Calculated properties

Crystal & Space group & Case & Theory & Remark & Calculated min. direct gap [eV] & experiment \\
\hline
cubic perovskite KSnI3 & Pm-3m & on the lattice of RbSnI3 & AM05 & - & 0.325 & - \\
ordered In₀.₇₅Ga₀.₂₅N & Pm, no. 6 & - & PBEsol0 & - & 1.701 & - \\
TaNbO₅ & I4mm, no. 107 & - & HSE06@PBE & - & 3.170 & - \\
CaMg2Sb2 & P-3m1 & +1% uniaxial strain along [11-20] & GW (G0W0@LDA) & - & 1.866 & - \\
W2SSe3 & Pmn21 & +3.6% shear strain between [100] and [010] & r2SCAN+D3(BJ) & - & 1.353 & - \\
CdZn3S2Se2 & P3m1 & - & GW (G0W0@PBE) & - & 1.515 & - \\
MgCd₂SnO₄ & Amm2, no. 38 & - & HSE06@PBE & - & 1.474 & - \\
Lu₂LaAlO₆ & I4/m, no. 87 & - & DFT-PBEsol & - & 2.267 & - \\
YIn₄N₅ & Immm, no. 71 & same cell size and shape as YSc₄N₅ & DFT-PBE & - & 0.577 & - \\
ordered In₀.₅Ga₀.₅Se & R3m, no. 160 & under 2 GPa pressure & hybrid DFT (HSE06) & - & 1.260 & - \\
ZrSi₅C₆ & P3m1, no. 156 & same cell size and shape as TiSi₅C₆ & HSE03 & - & 1.539 & - \\
AuSbS₂ & P3m1, no. 156 & under 2 GPa pressure & PW91 & doubtful: the gap is so narrow that the bands may be crossed or inverted & 0.386 & - \\
Ba2HfZrO6 & P4/mmm & - & HSE06@PBE & - & 5.388 & - \\
ordered Sn₀.₅Ge₀.₂₅Si₀.₂₅ & P3m1, no. 156 & - & rSCAN & doubtful: the gap is so narrow that the bands may be crossed or inverted & 0.043 & - \\
strontium aluminum niobate & P4/mmm, no. 123 & (001) plane strained biaxially by +1.6%, remaining dimensions unchanged & PBE0@PBE & - & 3.782 & - \\
SnHgS₂ & R3m, no. 160 & - & GW (G0W0@PBE) & - & 1.407 & - \\
YScInAlO₆ & R3, no. 146 & uniaxial strain ε = +1.5% along [1-100] & hybrid DFT (HSE06) & - & 5.383 & - \\
hexagonal gallium monophosphide & - & under +2.4% shear between [11-20] and [0001] & DFT-PBE & - & 1.261 & GaP (P63mc): band gap = 2.19 eV (nanostructure, film, 10 K, photoluminescence excitation) \\
ZrGeSi₂O₈ & C2/m, no. 12 & +2.4% (001) biaxial strain & GW (G0W0@PBE) & - & 4.782 & - \\
A-type scandium sesquioxide & - & - & hybrid DFT (HSE06) & - & 5.670 & Sc2O3 (Ia-3): band gap = 6.3 eV \\
In4TeSeS2 & P3m1 & - & hybrid DFT (HSE06) & - & 0.789 & - \\
SnSi4Ge5 & I-4 & - & AM05 & - & 1.143 & - \\
ScCuS₂ & P3m1, no. 156 & - & HSEsol & - & 2.634 & smallest direct gap = 2.3 eV (optical absorption) \\
ordered Zn₂Sn₀.₅Si₀.₅O₄ & I-4, no. 82 & -1.5% (110) biaxial strain & HSE06@PBE & - & 3.645 & - \\